First-principles data

Ag2TeBr4I2 [I4/m]; DFT-r2SCAN; ΔE_f -0.39 eV atom⁻¹
InSnSb [P63mc]; rSCAN; ΔE_f 0.01 eV atom⁻¹
ZnAlSbTe [R3m]; DFT-PBEsol; ΔE_f -0.25 eV atom⁻¹
NbMoSi4 [C2/m]; r2SCAN+D3(BJ); ΔE_f -0.50 eV atom⁻¹
NaAgSeTe2 [C2/c]; DFT-PBEsol; ΔE_f -0.24 eV atom⁻¹
BiInSb2Se6 [Imm2]; WC; ΔE_f -0.20 eV atom⁻¹
Sr4Ir2Pt2C3N [Fmmm]; PET-OMat-S (machine-learned potential); ΔE_f -0.33 eV atom⁻¹
Ti2PtRhCu2Al2 [P-4m2]; DFT-PBEsol; ΔE_f -0.68 eV atom⁻¹
Cd4HgZnTe6 [P3m1]; optB88-vdW (remark: doubtful: it includes the strain energy of another functional's geometry); ΔE_f -0.34 eV atom⁻¹
FeCu4S4 [I-42m]; r2SCAN+rVV10; ΔE_f -0.43 eV atom⁻¹
NiCu3Ga2 [P-3m1]; DFT-PBEsol; ΔE_f 0.03 eV atom⁻¹
ordered InP0.25As0.5Sb0.25 [I-42m]; PET-OMat-S (machine-learned potential); ΔE_f -0.19 eV atom⁻¹
Cu2HgSnSTe3 [Cm]; SG4; ΔE_f -0.13 eV atom⁻¹
Ti4RhPd [P4/mmm]; DFT-r2SCAN; ΔE_f -0.57 eV atom⁻¹
GaB4As5 [Cm]; N12; ΔE_f -0.02 eV atom⁻¹
Cu2PS4 [I-42m]; DFT-PBEsol; ΔE_f -0.29 eV atom⁻¹
NbIrZn [P-6m2]; DFT (LDA); ΔE_f -0.35 eV atom⁻¹
Ru2CoAl3 [P4/mmm]; DFT-HSE06; ΔE_f -0.70 eV atom⁻¹
ZrRuIrSi2 [I-4m2]; DFT-r2SCAN; ΔE_f -0.95 eV atom⁻¹
C2Si3 [Cm]; DFT (LDA) (remark: doubtful: it includes the strain energy of another functional's geometry); ΔE_f 0.47 eV atom⁻¹
ordered GaTe0.5S0.5 [P6_3mc]; r2SCAN+D4; ΔE_f -0.54 eV atom⁻¹
In2SSe2 [Cc]; DFT-PBEsol; ΔE_f -0.50 eV atom⁻¹
HfNbAl4 [F-43m]; PET-MAD-S 1.6 (machine-learned potential); ΔE_f -0.45 eV atom⁻¹
BaMgC2O6 [R-3]; DFT-HSE06; ΔE_f -2.27 eV atom⁻¹; vs measured: BaMgC2O6 (R-3c): formation enthalpy -2351 kJ/mol (298.15 K, temperature dependence of the solubility product)